Relaxed structures from a DFT study of interstitial Cr in Si3N4 (P63/m)

They can include metastable forms and reference structures, such as a clean host or a free molecule. Learned potentials proposed many of the starting structures, and made any amorphous part.

A periodic cell (CrN48Si36, charge -2, net moment 2 μB), relaxed in HSE06 with forces of up to 0.18 eV/Å left:
85
Lattice="3.8028 -6.5866 5.8122 -7.6055 0 5.8122 -3.8028 -6.5866 -5.8122" pbc="T T T"
N -2.366 -4.532 -2.254
N -2.678 -8.743 -2.174
Si -5.966 -8.079 -2.167
N -6.164 -6.36 -2.174
N -0.782 -6.792 -0.904
N -0.982 -10.983 -0.734
Si -3.49 -9.237 -0.705
N -5.072 -8.461 -0.708
N -8.978 -6.781 -0.73
Si -6.189 -5.394 -0.736
Si -1.754 -5.308 -0.736
N -4.786 -4.371 -0.738
N -1.343 -1.934 -0.711
Cr -3.629 -6.289 0.157
Si -1.577 -7.492 0.62
Si -0.212 -10.4 0.726
N -7.56 -8.775 0.702
N -0.038 -8.709 0.739
Si -5.966 -8.105 0.747
Si -8.958 -7.742 0.707
N -6.083 -6.352 0.731
N -3.781 -2.161 0.748
Si -2.182 -1.511 0.737
N -2.662 -8.955 0.77
Si -3.986 -3.889 0.784
N -2.397 -4.512 0.853
N -8.955 -6.782 2.13
Si -2.379 -12.003 2.181
Si -5.37 -11.662 2.197
N -3.784 -11.005 2.223
N -0.987 -10.991 2.177
Si -3.524 -9.298 2.192
N -5.106 -8.564 2.177
Si -6.166 -5.394 2.199
Si 1.406 -5.423 2.191
Si -9.168 -5.043 2.157
Si -1.55 -5.025 2.248
N -7.566 -4.387 2.162
N 0.049 -4.35 2.231
N -4.846 -4.288 2.24
Si -7.38 -2.667 2.194
Si 0.274 -2.646 2.201
N -1.318 -1.927 2.199
N -1.306 -6.729 2.265
N -7.502 -8.83 3.529
N -6.201 -11.23 3.641
Si -7.772 -10.51 3.626
Si -0.15 -10.48 3.611
Si -5.947 -8.093 3.63
Si 1.624 -8.099 3.641
Si -8.833 -7.74 3.59
Si -1.335 -7.719 3.639
N -6.038 -6.367 3.599
N 1.46 -6.368 3.649
Si -5.168 -1.157 3.643
N -2.751 -8.752 3.653
N 0.033 -8.765 3.66
N -2.409 -4.57 3.702
Si -4.008 -3.885 3.689
N -6.576 -2.169 3.655
N -3.758 -2.166 3.665
Si -5.374 -11.641 5.097
N -3.778 -10.963 5.099
Si -3.574 -9.238 5.101
N -5.158 -8.546 5.103
N -1.393 -6.78 5.115
Si -6.329 -5.466 5.088
Si 1.418 -5.412 5.091
Si -1.558 -5.055 5.116
N -7.677 -4.405 5.107
N -4.853 -4.399 5.112
N 0.029 -4.376 5.087
Si -7.402 -2.726 5.102
N -6.222 -11.173 6.521
Si -6.055 -8.09 6.549
N 1.438 -6.366 6.546
Si -4.008 -3.916 6.539
N -6.556 -2.171 6.535
N -2.765 -8.749 6.553
Si -1.362 -7.734 6.551
N -6.127 -6.36 6.568
N -2.402 -4.602 6.564
N -5.154 -8.535 7.991
N -1.401 -6.797 8.006
N -4.788 -4.412 7.999

A periodic cell (CrN48Si36, charge -2, net moment 4 μB), relaxed in HSE06 with forces of up to 0.18 eV/Å left:
85
Lattice="3.8028 -6.5866 5.8122 -7.6055 0 5.8122 -3.8028 -6.5866 -5.8122" pbc="T T T"
N -2.354 -4.51 -2.256
N -2.693 -8.723 -2.158
N -6.156 -6.371 -2.157
N -0.799 -6.787 -0.895
N -0.977 -10.984 -0.732
Si -3.513 -9.256 -0.703
N -5.154 -8.614 -0.728
N -8.979 -6.782 -0.731
Si -6.188 -5.393 -0.729
Si -1.76 -5.279 -0.717
N -4.76 -4.376 -0.698
N -1.336 -1.919 -0.713
Cr -3.685 -6.348 0.152
Si -1.557 -7.516 0.637
Si -0.215 -10.406 0.735
N -7.574 -8.78 0.704
N -0.031 -8.713 0.748
Si -5.969 -8.14 0.728
Si -8.961 -7.741 0.71
N -6.073 -6.376 0.716
N -3.783 -2.11 0.745
Si -2.164 -1.497 0.739
N -2.647 -8.995 0.763
Si -3.952 -3.807 0.785
N -2.346 -4.37 0.87
N -8.956 -6.781 2.134
Si -2.373 -12.011 2.191
Si -5.375 -11.656 2.199
N -3.782 -11.016 2.231
N -0.983 -10.994 2.199
Si -3.521 -9.309 2.187
N -5.106 -8.578 2.168
Si -6.161 -5.408 2.183
Si 1.404 -5.42 2.193
Si -9.164 -5.042 2.162
Si -1.551 -4.998 2.239
N -7.556 -4.394 2.151
N -4.813 -4.328 2.197
N 0.055 -4.341 2.241
Si -7.379 -2.671 2.191
Si 0.271 -2.634 2.207
N -1.311 -1.902 2.203
N -1.305 -6.715 2.26
N -7.503 -8.827 3.532
N -6.199 -11.221 3.644
Si -7.773 -10.509 3.627
Si -0.14 -10.477 3.624
N -2.746 -8.755 3.648
Si -5.945 -8.098 3.62
Si 1.626 -8.095 3.641
Si -8.834 -7.736 3.596
Si -1.337 -7.707 3.637
N -6.041 -6.37 3.591
N 1.461 -6.367 3.648
N -3.779 -2.176 3.638
Si -2.178 -1.518 3.648
Si -5.177 -1.158 3.641
N 0.032 -8.758 3.666
N -2.417 -4.58 3.696
Si -4.009 -3.9 3.675
N -6.576 -2.181 3.652
Si -5.376 -11.642 5.098
N -3.774 -10.962 5.101
Si -3.571 -9.235 5.097
N -5.156 -8.544 5.099
N -1.41 -6.77 5.111
Si -6.333 -5.468 5.082
Si 1.425 -5.414 5.094
Si -1.563 -5.044 5.112
N -7.673 -4.4 5.108
N -4.859 -4.402 5.1
N 0.033 -4.393 5.086
Si -7.402 -2.722 5.105
N -6.219 -11.172 6.525
Si -6.049 -8.086 6.549
Si -1.38 -7.705 6.548
Si -4.015 -3.919 6.534
N -6.559 -2.167 6.539
N -2.758 -8.753 6.551
N -6.13 -6.358 6.566
N 1.456 -6.358 6.55
N -2.409 -4.606 6.565
N -5.15 -8.535 7.99
N -1.418 -6.79 8.01
N -4.79 -4.409 8

A periodic cell (CrN48Si36, charge -4, net moment 2 μB), relaxed in HSE06 with forces of up to 0.14 eV/Å left:
85
Lattice="3.8028 -6.5866 5.8122 -7.6055 0 5.8122 -3.8028 -6.5866 -5.8122" pbc="T T T"
N -2.781 -8.765 -2.188
N -6.135 -6.329 -2.185
N -2.441 -4.61 -2.197
N -4.824 -4.407 -0.751
N -1.04 -10.992 -0.747
Si -3.595 -9.262 -0.741
N -5.146 -8.512 -0.72
N -1.439 -6.754 -0.745
Si -6.25 -5.405 -0.732
Si -1.555 -4.99 -0.738
N -8.828 -6.751 -0.649
N -1.527 -2.12 -0.587
N -0.085 -8.769 0.626
Si -0.228 -10.483 0.704
N -2.809 -8.737 0.721
Si -6.025 -8.082 0.705
Si -8.973 -7.736 0.729
Si -1.419 -7.699 0.704
N -6.21 -6.365 0.713
N -2.418 -4.615 0.711
Si -4.007 -3.935 0.711
N -7.59 -8.798 0.752
N -3.856 -2.217 0.763
Si -2.269 -1.545 0.781
N -4.729 -4.568 2.1
N -7.616 -4.341 2.136
Si 0.22 -2.662 2.122
Si -2.435 -12.005 2.172
Si -5.356 -11.68 2.154
N -1.032 -10.972 2.155
N -3.794 -10.93 2.189
Si -3.599 -9.222 2.185
N -5.184 -8.523 2.162
N -9.017 -6.765 2.19
N -1.421 -6.771 2.168
Si -6.244 -5.369 2.159
Si 1.358 -5.447 2.163
Si -9.175 -5.012 2.158
Si -1.639 -5.024 2.206
N -0.01 -4.386 2.186
N -1.352 -1.931 2.208
Si -7.364 -2.507 2.38
N -6.268 -11.291 3.623
Si -7.823 -10.49 3.618
Si -0.216 -10.481 3.616
N -7.613 -8.772 3.606
N 0.001 -8.781 3.608
N -2.797 -8.717 3.628
Si 1.72 -8.253 3.616
Si -6.031 -8.054 3.595
Si -9.002 -7.716 3.623
Si -1.358 -7.734 3.619
N 1.472 -6.401 3.615
N -6.236 -6.347 3.614
N -2.478 -4.55 3.627
Si -4.303 -3.718 3.62
N -5.928 -2.93 3.6
Si -2.203 -1.481 3.642
Si -5.412 -1.192 3.627
N -3.757 -2.076 3.655
Si -7.342 -2.512 4.853
N -5.212 -8.532 5.022
Si -1.633 -5.04 5.037
Si -5.372 -11.682 5.098
N -3.814 -10.926 5.058
Si -3.606 -9.209 5.113
N -1.39 -6.77 5.051
Si 1.367 -5.459 5.068
Si -6.24 -5.371 5.073
N -0.004 -4.392 5.082
N -7.6 -4.337 5.076
N -4.729 -4.553 5.15
N -6.272 -11.218 6.511
N -2.803 -8.713 6.522
Si -6.091 -8.108 6.466
Si -1.395 -7.73 6.528
N -6.257 -6.377 6.511
N 1.426 -6.374 6.538
N -2.39 -4.587 6.544
Si -3.994 -3.931 6.536
N -6.551 -2.177 6.529
N -5.36 -8.725 7.814
N -1.223 -6.747 7.907
N -4.819 -4.432 7.99
Cr -3.862 -7.152 9.447

A periodic cell (CrN48Si36, charge -4, net moment 4 μB), relaxed in HSE06 with forces of up to 0.14 eV/Å left:
85
Lattice="3.8028 -6.5866 5.8122 -7.6055 0 5.8122 -3.8028 -6.5866 -5.8122" pbc="T T T"
N -2.784 -8.773 -2.19
N -6.124 -6.332 -2.187
N -2.437 -4.611 -2.2
N -1.029 -11.008 -0.755
Si -3.591 -9.266 -0.741
N -5.141 -8.52 -0.724
N -8.874 -6.754 -0.677
N -1.447 -6.763 -0.749
Si -6.237 -5.41 -0.731
Si -1.547 -5.001 -0.744
N -4.816 -4.412 -0.75
N -1.537 -2.069 -0.632
N -0.085 -8.773 0.626
Si -0.221 -10.488 0.701
N -7.596 -8.797 0.74
N -2.809 -8.746 0.726
Si -6.026 -8.089 0.701
Si -8.998 -7.751 0.713
Si -1.423 -7.705 0.701
N -6.207 -6.375 0.706
N -2.404 -4.607 0.706
Si -4 -3.941 0.711
N -3.863 -2.22 0.76
Si -2.276 -1.541 0.767
N -1.025 -10.982 2.149
N -4.719 -4.583 2.096
N -7.613 -4.364 2.123
Si 0.228 -2.669 2.107
Si -2.431 -12.008 2.171
Si -5.347 -11.674 2.155
N -3.785 -10.933 2.186
Si -3.603 -9.225 2.193
N -5.187 -8.529 2.161
N -9.032 -6.777 2.176
N -1.424 -6.778 2.168
Si -6.242 -5.375 2.158
Si 1.366 -5.45 2.155
Si -9.168 -5.024 2.155
Si -1.632 -5.029 2.202
N -0.003 -4.396 2.192
N -1.351 -1.941 2.186
Si -7.432 -2.528 2.476
N -6.222 -11.222 3.621
Si -7.812 -10.487 3.611
Si -0.216 -10.495 3.613
N -7.618 -8.772 3.604
N -0.028 -8.792 3.603
N -2.812 -8.718 3.643
Si 1.668 -8.261 3.603
Si -6.031 -8.064 3.599
Si -9.009 -7.721 3.613
Si -1.379 -7.737 3.625
N -6.23 -6.358 3.613
N 1.473 -6.421 3.615
N -2.468 -4.557 3.623
Si -4.293 -3.72 3.608
N -5.897 -2.924 3.568
Si -2.184 -1.485 3.632
Si -5.385 -1.223 3.611
N -3.734 -2.08 3.653
Si -7.384 -2.532 4.766
N -5.219 -8.545 5.034
Si -1.634 -5.047 5.037
Si -5.356 -11.665 5.096
N -3.795 -10.928 5.066
Si -3.606 -9.204 5.144
N -1.394 -6.778 5.061
Si 1.361 -5.461 5.071
Si -6.234 -5.373 5.066
N -4.726 -4.55 5.139
N -7.593 -4.354 5.084
N -0.002 -4.397 5.076
N -6.261 -11.211 6.509
Si -6.094 -8.106 6.47
Si -1.416 -7.737 6.546
N -6.246 -6.38 6.51
N 1.422 -6.373 6.536
N -2.385 -4.588 6.543
Si -3.992 -3.932 6.527
N -6.56 -2.196 6.51
N -2.843 -8.687 6.573
N -5.373 -8.704 7.84
N -1.213 -6.748 7.923
N -4.81 -4.438 7.988
Cr -3.835 -6.844 9.653

A periodic cell (CrN48Si36, charge -1, net moment 5 μB), relaxed in HSE06 with forces of up to 0.16 eV/Å left:
85
Lattice="3.8028 -6.5866 5.8122 -7.6055 0 5.8122 -3.8028 -6.5866 -5.8122" pbc="T T T"
N -2.805 -8.778 -2.197
N -6.208 -6.375 -2.181
N -2.434 -4.646 -2.209
N -1.017 -11.017 -0.733
Si -3.582 -9.258 -0.728
N -5.156 -8.506 -0.712
N -9.044 -6.791 -0.725
N -1.409 -6.784 -0.728
Si -6.238 -5.428 -0.735
Si -1.586 -5.037 -0.742
N -4.838 -4.417 -0.732
N -1.351 -1.927 -0.735
N -2.378 -4.42 0.62
Si -0.212 -10.514 0.712
N -7.626 -8.789 0.719
N -2.724 -8.798 0.712
N 0.038 -8.821 0.666
Si -6.043 -8.114 0.714
Si -9.016 -7.756 0.725
Si -1.316 -7.752 0.725
N -6.237 -6.375 0.729
Si -4.002 -3.873 0.695
N -3.828 -2.155 0.722
Si -2.214 -1.524 0.722
Si -2.426 -12.016 2.176
Si -5.403 -11.63 2.187
N -3.806 -10.971 2.191
N -1.014 -11.006 2.173
Si -3.552 -9.256 2.173
N -5.19 -8.567 2.175
N -1.01 -6.869 2.168
N -9.024 -6.802 2.172
Cr -3.935 -6.592 2.221
Si -6.275 -5.395 2.172
Si 1.254 -5.445 2.174
Si -1.886 -5.258 2.178
Si -9.214 -5.081 2.163
N -7.637 -4.367 2.163
N -4.847 -4.359 2.174
N -0.125 -4.437 2.172
Si 0.157 -2.751 2.175
Si -7.401 -2.653 2.174
N -1.375 -1.93 2.177
N -6.248 -11.187 3.636
Si -7.855 -10.513 3.613
Si -0.204 -10.516 3.633
N -7.635 -8.789 3.618
N -2.722 -8.806 3.639
Si -6.049 -8.125 3.635
Si 1.598 -8.094 3.631
Si -9.021 -7.744 3.632
Si -1.319 -7.743 3.62
N -6.211 -6.382 3.613
N 1.418 -6.377 3.645
N -6.595 -2.163 3.627
N -3.82 -2.151 3.633
Si -2.208 -1.522 3.631
Si -5.202 -1.133 3.623
N 0.034 -8.818 3.677
N -2.371 -4.392 3.727
Si -3.999 -3.866 3.653
N -7.593 -4.387 5.039
Si -5.408 -11.652 5.081
N -3.816 -10.976 5.087
Si -3.579 -9.263 5.073
N -5.166 -8.552 5.064
N -1.42 -6.759 5.066
Si -6.222 -5.424 5.076
Si 1.375 -5.435 5.09
Si -1.59 -5.013 5.091
N -4.832 -4.396 5.081
N 0.013 -4.38 5.12
Si -7.398 -2.672 5.086
N -6.24 -11.222 6.53
N -2.796 -8.742 6.531
Si -6.004 -8.098 6.525
Si -1.398 -7.704 6.523
N -6.17 -6.379 6.508
N 1.399 -6.38 6.542
N -6.602 -2.2 6.548
N -2.441 -4.603 6.561
Si -4.042 -3.927 6.553
N -5.177 -8.54 7.983
N -1.435 -6.768 7.987
N -4.883 -4.427 7.987

A periodic cell (CrN48Si36, charge +3, net moment 3 μB), relaxed in DD-RSH-CAM with forces of up to 0.13 eV/Å left:
85
Lattice="3.8028 -6.5866 5.8122 -7.6055 0 5.8122 -3.8028 -6.5866 -5.8122" pbc="T T T"
N -2.761 -8.793 -2.182
N -6.234 -6.39 -2.182
N -2.415 -4.582 -2.183
N -1 -10.988 -0.71
Si -3.587 -9.267 -0.729
N -5.177 -8.573 -0.726
N -9.013 -6.816 -0.709
N -1.398 -6.786 -0.727
Si -6.231 -5.437 -0.729
Si -1.591 -5.061 -0.73
N -4.833 -4.407 -0.727
N -1.394 -1.962 -0.709
Si -0.195 -10.488 0.75
N -7.612 -8.809 0.745
N -2.772 -8.77 0.72
N 0.024 -8.777 0.744
Si -6.015 -8.117 0.723
Si -1.374 -7.74 0.722
N -6.208 -6.392 0.72
N -2.428 -4.604 0.719
Si -4.019 -3.91 0.723
N -3.822 -2.18 0.744
Si -8.985 -7.764 0.75
Si -2.23 -1.514 0.75
Si -5.358 -11.605 2.142
Si 1.319 -5.427 2.141
Si -7.37 -2.734 2.141
Si -2.397 -12.018 2.191
N -3.791 -10.983 2.184
N -1.007 -11.001 2.185
Si -3.586 -9.254 2.164
N -5.191 -8.595 2.176
N -9.021 -6.804 2.185
N -1.371 -6.788 2.175
Si -6.219 -5.443 2.163
Si -9.208 -5.091 2.19
Si -1.603 -5.068 2.163
N -7.614 -4.402 2.183
N -4.845 -4.384 2.175
N -0.004 -4.381 2.183
Si 0.196 -2.656 2.19
N -1.38 -1.962 2.185
N -6.353 -11.411 3.616
Si -0.216 -10.51 3.641
N -7.598 -8.775 3.621
N -2.796 -8.763 3.62
N -0.012 -8.781 3.621
Si -6.004 -8.086 3.615
Si -8.992 -7.734 3.641
Si -1.406 -7.746 3.614
N -6.19 -6.373 3.619
N 1.648 -6.387 3.615
N -2.422 -4.628 3.619
Si -3.998 -3.934 3.615
N -3.799 -2.209 3.621
N -6.704 -1.968 3.615
Si -2.2 -1.522 3.641
Si -7.841 -10.443 3.663
Si 1.555 -8.159 3.663
Si -5.121 -1.164 3.663
Si -5.389 -11.688 5.116
N -3.827 -10.987 5.061
Si -3.608 -9.276 5.055
N -5.189 -8.566 5.071
N -1.398 -6.801 5.071
Si -6.227 -5.413 5.055
Si 1.407 -5.413 5.116
Si -1.572 -5.076 5.055
N -7.6 -4.368 5.06
N -4.821 -4.4 5.071
N 0.019 -4.411 5.06
Si -7.426 -2.664 5.115
N -6.219 -11.198 6.545
N -2.802 -8.776 6.515
Si -6.019 -8.076 6.5
Si -1.407 -7.764 6.501
N -6.198 -6.361 6.514
N 1.398 -6.376 6.546
N -2.408 -4.628 6.514
Si -3.982 -3.926 6.501
N -6.588 -2.191 6.545
N -5.056 -8.354 8.001
N -1.647 -6.791 8.002
N -4.705 -4.621 8.002
Cr -3.803 -6.589 8.711

A periodic cell (CrN48Si36, charge +2, net moment 4 μB), relaxed in DD-RSH-CAM with forces of up to 0.10 eV/Å left:
85
Lattice="3.8028 -6.5866 5.8122 -7.6055 0 5.8122 -3.8028 -6.5866 -5.8122" pbc="T T T"
N -2.77 -8.784 -2.181
N -6.214 -6.384 -2.185
N -2.419 -4.597 -2.184
N -1.015 -10.97 -0.721
Si -3.588 -9.268 -0.729
N -5.172 -8.565 -0.727
N -9.035 -6.816 -0.726
N -1.411 -6.793 -0.724
Si -6.229 -5.433 -0.733
Si -1.595 -5.07 -0.727
N -4.832 -4.402 -0.731
N -1.373 -1.964 -0.723
Si -0.198 -10.485 0.736
N -7.605 -8.781 0.724
N -2.774 -8.775 0.723
N 0.025 -8.773 0.744
Si -6.011 -8.107 0.72
Si -8.992 -7.757 0.738
Si -1.376 -7.744 0.726
N -6.194 -6.385 0.716
N -2.433 -4.613 0.72
Si -4.017 -3.91 0.722
N -3.807 -2.184 0.735
Si -2.214 -1.514 0.737
Si 1.334 -5.397 2.149
Si -2.4 -12.018 2.183
Si -5.369 -11.619 2.152
N -3.795 -10.985 2.18
N -1.01 -10.994 2.179
Si -3.589 -9.258 2.169
N -5.186 -8.58 2.177
N -9.035 -6.805 2.18
N -1.391 -6.793 2.178
Si -6.213 -5.445 2.166
Si -9.21 -5.092 2.181
Si -1.609 -5.072 2.17
N -7.615 -4.424 2.174
N -4.836 -4.393 2.173
N -0.021 -4.382 2.185
Si -7.358 -2.752 2.163
Si 0.201 -2.664 2.185
N -1.372 -1.957 2.179
N -6.338 -11.342 3.608
Si -0.213 -10.506 3.635
Si -7.853 -10.425 3.641
N -7.596 -8.753 3.63
N -2.793 -8.77 3.627
N -0.008 -8.779 3.625
Si -6.002 -8.085 3.624
Si -8.998 -7.732 3.639
Si -1.403 -7.746 3.622
N -6.176 -6.372 3.624
N 1.595 -6.372 3.61
N -2.43 -4.634 3.625
Si -4.004 -3.927 3.62
N -6.602 -2.155 3.632
N -3.781 -2.208 3.62
Si -2.194 -1.518 3.635
Si 1.566 -8.145 3.653
Si -5.137 -1.194 3.656
Si -5.403 -11.681 5.094
N -3.828 -10.991 5.06
Si -3.605 -9.279 5.069
N -5.182 -8.56 5.08
N -1.409 -6.804 5.081
Si -6.219 -5.421 5.066
Si 1.398 -5.411 5.1
Si -1.589 -5.077 5.068
N -7.606 -4.396 5.08
N -4.823 -4.396 5.074
N 0.005 -4.407 5.07
Si -7.401 -2.694 5.104
N -6.227 -11.204 6.537
N -2.788 -8.794 6.525
Si -6.005 -8.083 6.523
Si -1.398 -7.766 6.517
N -6.176 -6.361 6.531
N 1.409 -6.374 6.536
N -2.429 -4.627 6.528
Si -4.007 -3.896 6.513
N -6.585 -2.195 6.542
N -5.07 -8.422 8.009
N -1.595 -6.805 8.007
N -4.807 -4.436 7.984
Cr -3.802 -6.589 8.715

A periodic cell (CrN48Si36, charge +1, net moment 5 μB), relaxed in DD-RSH-CAM:
85
Lattice="3.8028 -6.5866 5.8122 -7.6055 0 5.8122 -3.8028 -6.5866 -5.8122" pbc="T T T"
N -2.796 -8.751 -2.181
N -6.194 -6.376 -2.183
N -2.438 -4.618 -2.181
N -1.022 -10.99 -0.732
Si -3.604 -9.26 -0.735
N -5.189 -8.552 -0.73
N -9.021 -6.791 -0.732
N -1.414 -6.793 -0.73
Si -6.23 -5.421 -0.737
Si -1.592 -5.066 -0.736
N -4.824 -4.403 -0.73
N -1.386 -1.966 -0.733
Si -0.215 -10.497 0.721
N -7.617 -8.783 0.724
N -2.793 -8.76 0.726
N 0.001 -8.778 0.724
Si -6.04 -8.109 0.71
Si -1.373 -7.751 0.71
Si -8.998 -7.737 0.721
N -6.204 -6.373 0.724
N -2.429 -4.611 0.725
Si -4.014 -3.886 0.708
N -3.812 -2.182 0.724
Si -2.215 -1.511 0.72
Cr -3.809 -6.583 2.141
Si -2.416 -12.026 2.173
Si -5.409 -11.667 2.177
N -3.813 -11.005 2.176
N -1.028 -10.986 2.174
Si -3.584 -9.317 2.176
N -5.153 -8.51 2.177
N -9.015 -6.788 2.174
N -1.469 -6.781 2.176
Si -6.29 -5.409 2.174
Si 1.395 -5.425 2.177
Si -9.221 -5.066 2.173
Si -1.553 -5.018 2.176
N -4.806 -4.457 2.173
N -7.638 -4.368 2.176
N 0.024 -4.373 2.176
Si -7.413 -2.654 2.178
Si 0.209 -2.653 2.173
N -1.386 -1.972 2.174
N -6.229 -11.194 3.628
Si -7.817 -10.5 3.63
Si -0.214 -10.495 3.624
N -7.616 -8.783 3.624
N -2.792 -8.767 3.626
N -0.002 -8.777 3.624
Si -6.039 -8.104 3.642
Si 1.588 -8.095 3.629
Si -1.377 -7.75 3.641
Si -8.996 -7.738 3.624
N -6.21 -6.371 3.625
N 1.395 -6.372 3.628
N -2.425 -4.606 3.627
Si -4.013 -3.891 3.64
N -6.594 -2.18 3.628
N -3.812 -2.186 3.623
Si -2.217 -1.513 3.625
Si -5.198 -1.153 3.63
Si -5.4 -11.654 5.082
N -3.81 -10.976 5.083
Si -3.604 -9.263 5.087
N -5.184 -8.544 5.082
N -1.423 -6.791 5.081
Si -6.233 -5.418 5.086
Si 1.38 -5.425 5.081
Si -1.588 -5.063 5.087
N -7.613 -4.384 5.082
N -4.819 -4.411 5.08
N -0.002 -4.386 5.083
Si -7.406 -2.667 5.081
N -6.239 -11.202 6.531
N -2.793 -8.767 6.536
Si -6.018 -8.093 6.536
Si -1.397 -7.738 6.537
N -6.209 -6.369 6.534
N 1.409 -6.376 6.532
N -2.425 -4.607 6.535
Si -4.013 -3.913 6.537
N -6.596 -2.167 6.531
N -5.187 -8.537 7.987
N -1.429 -6.798 7.989
N -4.813 -4.412 7.988

A periodic cell (CrN48Si36, net moment 4 μB), relaxed in DD-RSH-CAM with forces of up to 0.17 eV/Å left:
85
Lattice="3.8028 -6.5866 5.8122 -7.6055 0 5.8122 -3.8028 -6.5866 -5.8122" pbc="T T T"
N -2.745 -8.741 -2.196
N -6.146 -6.36 -2.18
N -2.392 -4.606 -2.196
N -1.237 -6.758 -0.879
Si -1.528 -5.079 -0.763
N -0.987 -10.949 -0.73
Si -3.546 -9.265 -0.741
N -5.142 -8.544 -0.733
N -8.979 -6.774 -0.74
Si -6.196 -5.406 -0.735
N -4.778 -4.397 -0.72
N -1.345 -1.958 -0.72
Si -0.189 -10.421 0.722
N -7.586 -8.775 0.707
N -2.786 -8.745 0.725
N -0.001 -8.706 0.728
Si -6.003 -8.13 0.724
Si -8.967 -7.731 0.694
Si -1.38 -7.575 0.725
Cr -3.682 -6.598 0.744
N -6.11 -6.373 0.726
N -2.409 -4.658 0.726
Si -3.973 -3.854 0.729
N -3.767 -2.158 0.743
Si -2.173 -1.485 0.726
N -8.979 -6.783 2.116
Si -2.371 -11.994 2.178
Si -5.358 -11.643 2.19
N -3.765 -10.976 2.195
N -0.985 -10.955 2.177
Si -3.545 -9.266 2.191
N -5.135 -8.542 2.177
Si -6.193 -5.407 2.191
Si 1.418 -5.411 2.183
Si -9.173 -5.062 2.161
Si -1.526 -5.073 2.215
N -7.577 -4.385 2.179
N -4.778 -4.389 2.178
N 0.041 -4.361 2.173
Si -7.38 -2.664 2.185
Si 0.244 -2.651 2.171
N -1.347 -1.955 2.174
N -1.246 -6.757 2.333
N -6.192 -11.19 3.636
Si -7.773 -10.481 3.626
Si -0.164 -10.481 3.629
N -7.549 -8.777 3.588
Si -5.972 -8.088 3.636
Si 1.628 -8.084 3.638
Si -8.922 -7.735 3.567
N -6.126 -6.36 3.627
N 1.481 -6.358 3.639
N -2.386 -4.589 3.649
Si -3.968 -3.893 3.643
N -6.561 -2.163 3.632
N -3.772 -2.176 3.632
Si -2.18 -1.502 3.625
Si -5.159 -1.142 3.633
N -2.749 -8.752 3.652
N 0.051 -8.778 3.677
Si -1.324 -7.738 3.698
Si -5.371 -11.634 5.09
N -3.773 -10.966 5.098
Si -3.569 -9.244 5.098
N -5.152 -8.539 5.095
N -1.392 -6.787 5.144
Si -6.187 -5.413 5.085
Si 1.434 -5.408 5.084
Si -1.552 -5.066 5.098
N -7.565 -4.366 5.084
N -4.78 -4.395 5.088
N 0.038 -4.389 5.075
Si -7.368 -2.658 5.084
N -6.211 -11.161 6.532
Si -6.004 -8.08 6.542
N -6.152 -6.351 6.54
N 1.463 -6.352 6.539
N -2.381 -4.59 6.549
Si -3.975 -3.908 6.542
N -6.561 -2.157 6.527
N -2.754 -8.763 6.555
Si -1.364 -7.726 6.571
N -5.157 -8.542 7.992
N -1.384 -6.779 8.009
N -4.782 -4.396 7.991

A periodic cell (CrN48Si36, charge -1, net moment 3 μB), relaxed in DD-RSH-CAM with forces of up to 0.11 eV/Å left:
85
Lattice="3.8028 -6.5866 5.8122 -7.6055 0 5.8122 -3.8028 -6.5866 -5.8122" pbc="T T T"
N -2.795 -8.762 -2.183
N -6.203 -6.383 -2.178
N -2.44 -4.614 -2.246
N -1.41 -6.776 -0.763
Si -1.5 -5.031 -0.844
N -4.832 -4.394 -0.753
N -1.361 -1.917 -0.762
N -1.031 -11.004 -0.731
Si -3.604 -9.267 -0.732
N -5.178 -8.534 -0.718
N -9.024 -6.805 -0.733
Si -6.208 -5.408 -0.733
N -2.132 -4.3 0.498
Si -0.234 -10.482 0.715
N -7.602 -8.794 0.739
N -2.79 -8.767 0.72
N -0.026 -8.758 0.713
Si -6.031 -8.086 0.717
Si -8.992 -7.76 0.713
Si -1.405 -7.702 0.706
N -6.251 -6.362 0.74
Si -2.251 -1.609 0.715
Si -3.868 -4.196 0.795
N -3.816 -2.311 0.758
Cr -3.786 -6.354 2.123
Si -9.252 -5.075 2.132
Si -1.734 -4.907 2.121
N -7.685 -4.374 2.143
Si -2.413 -12.045 2.172
Si -5.385 -11.695 2.202
N -3.801 -10.999 2.194
N -1.031 -10.989 2.162
Si -3.581 -9.299 2.176
N -5.149 -8.504 2.177
N -9.027 -6.802 2.159
N -1.535 -6.747 2.162
Si -6.333 -5.407 2.21
Si 1.33 -5.404 2.18
N -0.035 -4.371 2.198
Si -7.424 -2.661 2.168
Si 0.192 -2.675 2.173
N -1.381 -1.961 2.188
N -4.941 -4.42 2.309
N -6.234 -11.217 3.632
Si -7.827 -10.52 3.632
Si -0.225 -10.487 3.638
N -7.618 -8.803 3.619
N -0.013 -8.759 3.602
N -2.803 -8.749 3.629
Si -6.039 -8.12 3.64
Si 1.579 -8.082 3.621
Si -8.999 -7.748 3.619
Si -1.391 -7.716 3.628
N -6.236 -6.406 3.643
N 1.371 -6.363 3.624
N -6.608 -2.15 3.611
Si -2.22 -1.519 3.634
Si -5.187 -1.17 3.624
Si -3.985 -3.912 3.655
N -3.807 -2.194 3.655
N -2.384 -4.56 3.769
N -7.517 -4.375 4.962
Si -5.4 -11.667 5.077
N -3.818 -10.98 5.076
Si -3.602 -9.267 5.089
N -5.195 -8.554 5.086
N -1.397 -6.818 5.111
Si 1.375 -5.451 5.1
Si -6.181 -5.42 5.078
N -4.776 -4.432 5.125
N 0.014 -4.395 5.133
Si -7.403 -2.659 5.064
Si -1.569 -5.085 5.151
N -6.265 -11.208 6.5
N -2.813 -8.76 6.536
Si -6.037 -8.084 6.535
Si -1.347 -7.825 6.544
N -6.227 -6.362 6.539
N 1.395 -6.423 6.539
N -6.598 -2.179 6.529
N -2.409 -4.625 6.6
Si -3.994 -3.932 6.564
N -5.198 -8.529 7.978
N -1.391 -6.824 7.985
N -4.836 -4.419 8.001
